Simulation summary

crystal; space group; case; method; remark; result; experimental value
Si3CGe2; #156; 8 GPa; TPSS; -; density of states within about 0.2 eV of the Fermi level 0.187 states/eV per atom; -
body-centered cubic Ta; -; -; DFT (PBEsol); -; "density of states within about 0.2 eV of the Fermi level 1.308 states/eV per atom; mean Fermi velocity 6.106 10⁵ m/s"; -
Mn2FePt; P4/mmm; on the lattice of Mn2FeNi; DFT (PBE); -; "density of states within about 0.2 eV of the Fermi level 1.079 states/eV per atom; spin polarisation near the Fermi level 11.63 %; largest spin moment on one atom 3.481 μB"; -
hexagonal close-packed Ag; -; -; DFT (PBEsol); -; "density of states within about 0.2 eV of the Fermi level 0.288 states/eV per atom; mean Fermi velocity 13.00 10⁵ m/s"; -
FeSe; -; sheet, +1.6% biaxial strain in its plane; DFT (PBEsol); doubtful; "density of states within about 0.2 eV of the Fermi level 0.648 states/eV per atom; energy relative to the unstrained cell 3.572 meV/atom; mean in-plane stress, positive in tension 1.320 N/m"; -
GaNi2As; #31; uniaxial strain ∥ [010]: +2%; DFT (PBE); -; "density of states within about 0.2 eV of the Fermi level 0.387 states/eV per atom; energy relative to the unstrained cell 1.528 meV/atom; uniaxial stress, positive in tension 1.658 GPa"; -
Ba2CoMoO6; Fm-3m; -; vdW-DF-cx; not the ground state; "density of states within about 0.2 eV of the Fermi level 0.466 states/eV per atom; spin polarisation near the Fermi level -99.83 %; largest spin moment on one atom 2.598 μB"; ordered moment 2 μB (for Co, 4 K, neutron diffraction)
Co3NiSi4; R3; +3% uniaxial strain along [1-100]; rSCAN; -; density of states within about 0.2 eV of the Fermi level 0.390 states/eV per atom; -
ordered Hf0.75Ti0.25SeTe; -; nanosheet; DFT (PBE); -; density of states within about 0.2 eV of the Fermi level 0.232 states/eV per atom; -
TiWO4; #119; 20 GPa; optB88-vdW; -; density of states within about 0.2 eV of the Fermi level 0.238 states/eV per atom; -
Ga3InN3Sb; #156; ε_biax = -1.5% in the (0001) plane; DFT-LDA; -; density of states within about 0.2 eV of the Fermi level 0.128 states/eV per atom; -
ZrTaNb2N4; P3m1; +2.4% biaxial strain in the (0001) plane; r2SCAN meta-GGA; -; "density of states within about 0.2 eV of the Fermi level 0.262 states/eV per atom; energy relative to the unstrained cell 26.60 meV/atom; mean in-plane stress, positive in tension 15.57 GPa"; -
PtRu9; #187; 4.5 GPa; LDA (VWN); -; density of states within about 0.2 eV of the Fermi level 0.852 states/eV per atom; -
IrRu2NiAl4; Pmm2; -; r2SCAN meta-GGA; -; density of states within about 0.2 eV of the Fermi level 0.195 states/eV per atom; -
WTaSe4; -; nanosheet, +1.5% in-plane biaxial strain; DFT (PBEsol); -; "density of states within about 0.2 eV of the Fermi level 0.511 states/eV per atom; energy relative to the unstrained cell 5.508 meV/atom; mean in-plane stress, positive in tension 1.929 N/m"; -
InAu; #123; uniaxial strain ∥ [001]: +2%; DFT (PBE); -; "density of states within about 0.2 eV of the Fermi level 0.324 states/eV per atom; energy relative to the unstrained cell 2.347 meV/atom; uniaxial stress, positive in tension 1.697 GPa"; -
Hf2Ti3CN4; C2/m; +2% biaxial strain in the (100) plane; DFT-LDA; -; "density of states within about 0.2 eV of the Fermi level 0.362 states/eV per atom; energy relative to the unstrained cell 15.97 meV/atom; mean in-plane stress, positive in tension 12.34 GPa"; -
ordered Si2Ge0.5Sn0.5C; #6; ε_biax = +4.5% in the (100) plane; r2SCAN+SOC; -; density of states within about 0.2 eV of the Fermi level 0.201 states/eV per atom; -
WC-type NbN; -; uniaxial strain ∥ [0001]: -1%; r2SCAN meta-GGA; -; "density of states within about 0.2 eV of the Fermi level 0.091 states/eV per atom; energy relative to the unstrained cell 2.655 meV/atom; uniaxial stress, positive in tension -7.794 GPa"; -
TaZrF6; #225; -; r2SCAN meta-GGA; -; density of states within about 0.2 eV of the Fermi level 0.861 states/eV per atom; -
WTiS2Se2; -; nanosheet; GFN1-xTB (tight binding); doubtful: the cell isn't fully relaxed; density of states within about 0.2 eV of the Fermi level 0.924 states/eV per atom; -
TiSSe; #156; -; DFT (PBE); -; "density of states within about 0.2 eV of the Fermi level 0.246 states/eV per atom; mean Fermi velocity 3.693 10⁵ m/s"; -
YPbPS; P4/mmm; -4.5% biaxial strain in the (001) plane, other dimensions held; DFT (PBE); doubtful; density of states within about 0.2 eV of the Fermi level 0.055 states/eV per atom; -
SnFe3Ge; #160; ε_biax = -0.75% in the (0001) plane; DFT (PBE); -; "density of states within about 0.2 eV of the Fermi level 0.558 states/eV per atom; spin polarisation near the Fermi level 14.47 %; largest spin moment on one atom 2.123 μB; energy relative to the unstrained cell 1.672 meV/atom; mean in-plane stress, positive in tension -2.328 GPa"; -
AuSbS2; P4mm; -; DFT-LDA; doubtful; density of states within about 0.2 eV of the Fermi level 0.257 states/eV per atom; -
Cr3Si; Pm-3n; +4.5% shear strain between [110] and [001]; DFT (PBEsol); -; "density of states within about 0.2 eV of the Fermi level 0.685 states/eV per atom; energy relative to the unstrained cell 11.00 meV/atom; shear stress 6.979 GPa"; -
NiSnPF; #123; 12 GPa; DFT-LDA; -; "density of states within about 0.2 eV of the Fermi level 0.891 states/eV per atom; mean Fermi velocity 2.529 10⁵ m/s; spin polarisation near the Fermi level -72.92 %; largest spin moment on one atom 0.596 μB"; -
In; I-43d; -; AM05; -; density of states within about 0.2 eV of the Fermi level 0.520 states/eV per atom; -
ScP; #225; constrained to the PrP lattice; WC; -; density of states within about 0.2 eV of the Fermi level 0.119 states/eV per atom; -
AlCu3; #123; uniaxial strain ∥ [001]: -3%; r2SCAN meta-GGA; -; "density of states within about 0.2 eV of the Fermi level 0.287 states/eV per atom; mean Fermi velocity 10.53 10⁵ m/s"; -
Sn2Zn3Cu; #25; -; DFT (PBEsol); -; density of states within about 0.2 eV of the Fermi level 0.321 states/eV per atom; -
AuBSe2; #156; -; DFT (PBEsol); -; density of states within about 0.2 eV of the Fermi level 0.254 states/eV per atom; -